{"formula": "γ-ferrous orthosilicate", "sg": "#227", "xc": "HSE", "atomic volume [Å³ per atom]": 10.0, "observed": "volume = 9.98 Å³/atom (293 K, diffraction)"}
{"formula": "kagome-staircase nickel orthovanadate", "xc": "r²SCAN+rVV10", "atomic volume [Å³ per atom]": 10.4, "observed": "volume = 10.65 Å³/atom (diffraction)"}
{"formula": "Cs2AgCoF6", "sg": "I4/mmm", "xc": "r²SCAN+U", "atomic volume [Å³ per atom]": 17.0}
{"formula": "NaTl3Mo2O8", "sg": "#164", "xc": "r²SCAN", "crystal density [g/cm3]": 6.39, "ΔE vs. competing phases [meV atom⁻¹]": -1, "E_coh [eV atom⁻¹]": 4.77}